Simulation summary

zincblende gallium nitride in F-43m, No. 216, (110) facet, 9.6 Å slab / GGA-PBEsol / ionization energy 5.84 eV; vs observed: GaN (P63mc): ionisation energy = 7.5 eV (p-type; sum of electron affinity and band gap)
Ga2AsN in Cm, (010) surface, 10.7 Å film / HSE06@PBE / calculated bandgap 2.07 eV
SnS2 in Fd-3m, (001) surface, 10.3 Å film / GGA-PBEsol / ionization energy 5.99 eV; vs observed: SnS2 (2H polytype, hexagonal layered, P-3m1): ionisation energy = 6.44 eV (single crystal, (001) face, 300 K, XPS valence band and secondary electron cut-off)
Mo2SSe3 in Cm / PBE+D3(BJ) (remark: doubtful) / electron effective mass m* 0.58 m_0